Simulation summary

1. MgNbI$_{4}$ (R-3m): HSE06+D3(BJ) (remark: doubtful: a missing or small moment may come from starting with too little spin, or none) average DOS within approximately ±0.2 eV of the Fermi level 0.327 states/eV per atom
2. Ti$_{3}$MoC$_{4}$ (R-3m): GGA-PBEsol minimum optical phonon frequency ω$_{min}$ at the Γ point (imaginary modes negative) 128.4 cm⁻¹, phonon resistivity ρ$_{ph}$ perpendicular to c at T = 300 K 39.42 μΩ cm, phonon resistivity ρ$_{ph}$ parallel to c at T = 300 K 33.90 μΩ cm, electron-phonon coupling constant λ 0.725, 300 K electron mean free path 5.717 nm
3. SrIrNiP2 (I-4m2): r²SCAN mean atomic volume 18 Å³/atom
4. LuScSi$_{2}$O$_{7}$ (C2): GGA-PBEsol transverse elastic wave velocity in the polycrystal 3.723 km/s, θ$_{D}$ from the mean sound velocity 542.6 K
5. Al4P3Sb (Amm2), -3.6% uniaxial strain along [100]: PET-OMAD-S (machine-learned potential) mean atomic volume 22 Å³/atom
6. SrLa$_{2}$Ga$_{3}$ (P4/mmm): r²SCAN average DOS within approximately ±0.2 eV of the Fermi level 0.572 states/eV per atom
7. W2Zr2S7Se (P3m1), on the lattice of W2Mo2S7Se: r²SCAN+D3(BJ) average DOS within approximately ±0.4 eV of the Fermi level 0.299 states/eV per atom
8. beta-gold monoselenide, ε_[001] = +0.5%, uniaxial: rVV10 average DOS within approximately ±0.2 eV of the Fermi level 0.130 states/eV per atom, E(ε) − E(0) 0.065 meV atom⁻¹, uniaxial tensile stress (negative in compression) 0.134 GPa
9. YVOSe$_{2}$ (C2/m), at a pressure of 10 GPa: HSE mean atomic volume 16 Å³/atom
10. monoclinic MgPb3SeSTe2 (Pm): r²SCAN directionally averaged hole effective mass (harmonic mean) 0.646 m₀
11. SrSn$_{3}$Te$_{3}$Se (Amm2): PET-OMAD-S (machine-learned potential) (remark: without LO-TO splitting) highest optical phonon frequency at Γ 140 cm⁻¹
12. MgIn$_{2}$Se$_{2}$Te$_{2}$ (C2): TASK conduction-band effective mass 0.28 m₀
13. Ag$_{3}$Al (P6$_{3}$/mmc): MS0 ΔH$_{f}$ -0.1 eV atom⁻¹
14. Zn$_{4}$SiGeO$_{8}$ (F-43m): HSE (remark: doubtful: it includes the strain energy of another functional's geometry) Zn$_{2}$GeO$_{4}$–Zn$_{2}$SiO$_{4}$ mixing energy (Fd-3m endmembers as reference) 3.405 meV atom⁻¹
15. VCoGe (P6$_{3}$/mmc), (0001) in-plane biaxial strain of -0.8%: GGA-PBEsol computed bandgap energy 0.0 eV
16. Mg$_{2}$TeS (Pm): r²SCAN average ε$_{∞}$ 4.506, long-wavelength index of refraction (isotropic average) 2.123
17. MgZr$_{2}$Sn (I4/mmm): GGA-PBEsol θ$_{D}$ from the mean sound velocity 338.7 K
18. GaSbOS2 (P4/nmm): rMS-RPBEl (remark: doubtful: it includes the strain energy of another functional's geometry) ΔH$_{f}$ -0.3 eV atom⁻¹
19. RbGaPH (P6$_{3}$mc), in the RbAlPH lattice: M05-2X computed bandgap energy 4.7 eV
20. Si$_{6}$CSn$_{2}$Ge$_{3}$ (C2): r²SCAN (remark: without LO-TO splitting) highest optical phonon frequency at Γ 646 cm⁻¹
21. CGe$_{3}$ (P-4m2): LAK ΔH$_{f}$ 0.6 eV atom⁻¹
22. orthorhombic SiS2 (Ibam): rev-vdW-DF2 mean atomic volume 24 Å³/atom; vs observed: volume 24.96 Å³/atom (diffraction)
23. YPdP (P6$_{3}$/mmc), (0001) in-plane biaxial strain of +2%: HISS (remark: doubtful: the k-mesh, or the interpolation on it, may be too coarse) average DOS within approximately ±0.2 eV of the Fermi level 0.221 states/eV per atom
24. NbRu5 (P-62m): HSE mean atomic volume 14 Å³/atom